| formula | symmetry | system | functional | remark | result | measured |
|---|---|---|---|---|---|---|
| KMgCuS₂ | P2/c | at a pressure of 3 GPa | PET-OMat-S+D3(BJ) (machine-learned potential) | without LO-TO splitting | highest zone-center phonon frequency 432 cm-1 | - |
| Ba₃Lu₂O₇ | I4/mmm | - | MACE-MPA-0 (machine-learned potential) | - | volume 17.3 Å³/atom | - |
| CaY₂AlO | P4/mmm | - | r²SCAN | - | resistivity times mean free path, ρλ (along c) 31.39 10⁻¹⁶ Ω m² | - |
| β-Sn | - | - | HISS | - | volume 27.0 Å³/atom | volume 27.05 Å³/atom (diffraction) |